DFT results

HfNb2O6 (C222)
functional: PET-OMat-S (machine-learned potential)
volume: 24.5 Å³ per atom

ZnAl<sub>2</sub>GeO<sub>6</sub> (#187)
functional: rev-vdW-DF2
volume: 10.6 Å³ per atom

bcc tantalum
functional: MACE-MPA-0 (machine-learned potential)
volume: 18.3 Å³ per atom
measured: volume = 18.01 Å³/atom (diffraction)

WSSe (#164), +2.4% biaxial strain in the (0001) plane
functional: PET-OMat-S+D3(BJ) (machine-learned potential)
volume: 19.5 Å³ per atom

AlWMoNi (#216)
functional: MACE-MPA-0 (machine-learned potential)
volume: 14.1 Å³ per atom

TiNbCo4Al2 (P-4m2)
functional: DFT (PBE)
volume: 12.9 Å³ per atom

BaPbSn2Se6 (P4/mmm)
functional: DFT-LDA
volume: 28.8 Å³ per atom

Lu<sub>2</sub>Sc<sub>3</sub>N<sub>5</sub> (#71)
functional: PET-OMAD-S (machine-learned potential)
volume: 11.8 Å³ per atom

CoNi<sub>3</sub>Al<sub>4</sub> (#229), +1% biaxial strain in the (001) plane
functional: MEAM (force field)
volume: 11.8 Å³ per atom

Co<sub>3</sub>NiSi<sub>8</sub> (#65), +2% uniaxial strain along [010]
functional: MACE-MPA-0 (machine-learned potential)
volume: 13.1 Å³ per atom

CuCo<sub>3</sub> (#187)
functional: DFT (PBE)
volume: 11.1 Å³ per atom

AgInSn (Cm), +1% biaxial strain in the (010) plane
functional: DFT (PBE)
volume: 24.0 Å³ per atom

KFeGeO<sub>4</sub> (#159)
functional: PBE+U
volume: 17.2 Å³ per atom

In<sub>5</sub>Al<sub>2</sub>N<sub>5</sub>Sb<sub>2</sub> (#160)
functional: PET-OMat-S (machine-learned potential)
volume: 18.8 Å³ per atom

Tl<sub>2</sub>SnTe<sub>3</sub> (#12)
functional: rev-vdW-DF2
volume: 35.5 Å³ per atom

Li<sub>8</sub>HfO<sub>6</sub> (#148), +1.2% biaxial strain in the (0001) plane
functional: PET-OMAD-S (machine-learned potential)
volume: 8.9 Å³ per atom